Calculated properties

| Compound | Symmetry | Case | Method | Remark | Result | experiment |
|---|---|---|---|---|---|---|
| ordered Ge0.625Si0.375 | Cm | under biaxial strain of +2% in the (010) plane | r2SCAN | - | energy relative to the unstrained cell 10.05 meV/atom; mean in-plane stress, positive in tension 3.606 GPa | - |
| VGaF6 | R-3 | - | WC | doubtful: it includes the strain energy of another functional's geometry | formation energy -2.78 eV per atom | - |
| Ir2Ni | P-3m1 | +1% axial strain in the [11-20] direction | r2SCAN | - | lattice constant a 2.680 Å; lattice constant c 6.342 Å; density 18.53 g/cm³; mean distance to the nearest neighbour 2.576 Å; shortest distance from Ni to its first shell of neighbours 2.576 Å; longest distance from Ni to its first shell of neighbours 2.707 Å | - |
| W2GeSi3 | C2 | - | PBEsol | - | formation energy -0.20 eV per atom | - |
| BaSbO2Cl | Cmcm | - | GAM | - | volume 22.3 Å³ per atom | volume 20.63 Å³/atom (diffraction) |
| Cs2SnCl4Br2 | C2/m | - | r2SCAN | - | mean distance from the Sn site to its 6 nearest neighbours 2.514 Å | - |
| Ca3FeCu2O6 | C2/m | - | PBEsol | without LO-TO splitting | highest zone-center phonon 613 cm⁻¹ | - |
| BaAuH3 | R3m | - | SG4 | - | static dielectric constant 21.3 | - |
| SnO (stannous oxide) | Pmn2_1 | [100], [010] shear strain component = +2.25% | LDA | - | energy relative to the unstrained cell 0.201 meV/atom; shear stress 0.157 GPa | - |
| MgCu2GeTe4 | I-42m | - | HSE06 | - | calculated smallest direct gap 1.011 eV | - |
| NaCaScF6 | P3 | - | LDA | - | volume 10.5 Å³ per atom | - |
| SrPdSb | P-6m2 | +2% uniaxial strain along [1-100] | rev-vdW-DF2 | - | lowest optical phonon at the zone centre (negative if imaginary) 85.21 cm⁻¹ | - |
| In3BP3As | R3m | - | LDA | - | formation energy 0.07 eV per atom | - |
| TiVInC | P63mc | - | PET-OMat-S (machine-learned potential) | without LO-TO splitting | highest zone-center phonon 653 cm⁻¹ | - |
| CaMgS2 | P4/mmm | - | PET-OMat-S (machine-learned potential) | - | shear modulus (Hill average) 43.46 GPa; Young's modulus (Hill average) 106.6 GPa; energy relative to the R-3m structure 48.23 meV/atom; Poisson's ratio (Hill average) 0.227; longitudinal speed of sound in a polycrystal 6.928 km/s; transverse speed of sound in a polycrystal 4.120 km/s | - |
| ordered Mg0.5Zn0.5Se0.5Te0.5 | R3m | - | PET-OMAD-S (machine-learned potential) | - | shear modulus (Hill average) 17.03 GPa; Young's modulus (Hill average) 45.55 GPa; elastic constant C11 77.25 GPa; elastic constant C12 37.49 GPa; elastic constant C13 28.49 GPa; elastic constant C33 77.58 GPa | - |
| ordered Ta0.5Nb0.5WMo4 | P-1 | under biaxial strain of +2.4% in the (100) plane | BEEF-vdW | - | volume 16.7 Å³ per atom | - |
| ZnGeO3 (zinc metagermanate) | P-1 | lattice fixed to that of ZnTiO3 | HSE06 | - | calculated smallest direct gap 3.939 eV | - |
| Au2NiSn | P4/mmm | - | HSE12s | - | density of states within about 0.2 eV of the Fermi level 0.329 states/eV per atom; mean Fermi velocity 9.916 10⁵ m/s | - |
| ordered Rb0.5K1.5NaSb | P3m1 | - | LDA | - | hole mass (harmonic mean over directions) 0.664 m_e | - |
| B4N3P | Pm | - | PBEsol | - | longitudinal speed of sound in a polycrystal 13.84 km/s; transverse speed of sound in a polycrystal 8.890 km/s; elastic Debye temperature 1501 K | - |
| Y2ScN2 | Cm | - | r²SCAN+rVV10 | - | formation energy -1.63 eV per atom | - |
| In2AuAlSb2P2 | P1 | - | r2SCAN | - | volume 26.3 Å³ per atom | - |
| VB (vanadium monoboride) | Pnma | - | HSE06 | - | calculated band gap 0.00 eV | VB (Cmcm): band gap 0 eV (metallic, no gap) |